Formula & Space group & System & expt. & Functional & Remark & Result \\
\hline
Sc$_{4}$CoCu$_{3}$ & #123 & - & - & r2SCAN & - & magnetic moment 0.07 μB/atom \\
Ir2Rh & P-3m1 & (0001) surface, 6.6 Å film & - & r2SCAN & - & density of states within about 0.2 eV of the Fermi level 1.337 states/eV per atom \\
HfZrCSb & #186 & neutral Sb vacancy, 32-atom host supercell & - & r2SCAN & - & mean outward shift of the defect site's first shell of neighbours -0.013 Å; largest shift of a host atom 0.070 Å \\
Sr$_{2}$GeO$_{4}$ & #14 & - & - & GAM & doubtful: it includes the strain energy of another functional's geometry & formation energy -2.27 eV/atom \\
Pd$_{9}$Ag$_{2}$Sn & #123 & neutral antisite Sn on the Ag sublattice, 24-atom supercell, referenced to the pure elements & - & r2SCAN-L & doubtful: it includes the strain energy of another functional's geometry & formation energy -1.59 eV \\
VSnS2Se2 & P-3m1 & In substituting for Sn, 1 in 4 & - & r2SCAN+D3(BJ) & - & density of states within about 0.4 eV of the Fermi level 0.474 states/eV per atom; spin polarisation near the Fermi level 53.11 %; net spin moment of the cell 3.597 μB; largest spin moment on one atom 1.330 μB \\
D019 Fe$_{3}$Sn & #194 & Si-for-Sn substitution, 16.7% Si-doped & - & BEEF-vdW & - & density of states within about 0.4 eV of the Fermi level 0.720 states/eV per atom; spin polarisation near the Fermi level -29.16 %; net spin moment of the cell 42.11 μB; largest spin moment on one atom 2.447 μB \\
Sr4Ag & I4/m & - & - & HSE12s & - & density of states within about 0.2 eV of the Fermi level 1.058 states/eV per atom \\
Y$_{3}$RhAl$_{3}$Sn$_{2}$ & #189 & (10$\bar{1}$0)-oriented surface, d$_{slab}$ = 12.4 Å & - & vdW-DF3-opt2 & - & density of states within about 0.2 eV of the Fermi level 0.487 states/eV per atom \\
BaAgSi & - & (11$\bar{2}$0) thin film, slab thickness of about 11 Å, surface indexed in the ordered cell & - & PBEsol & - & density of states within about 0.2 eV of the Fermi level 0.867 states/eV per atom \\
BiS$_{2}$ & #12 & Pb-for-Bi substitution (site 1 of 2), 1/12 substitution & undoped BiS2 (C2/m): optical gap 1.1 eV (at an unstated temperature, by UV-Vis-NIR spectroscopy) & HSE06+D3(BJ) & - & calculated widest gap near the Fermi level 1.541 eV; calculated gap between filled and empty levels 0.000 eV \\
Pt2CuZn & I4/mmm & (100) surface, 4.0 Å film & - & r2SCAN & - & surface energy 1.94 J/m2 \\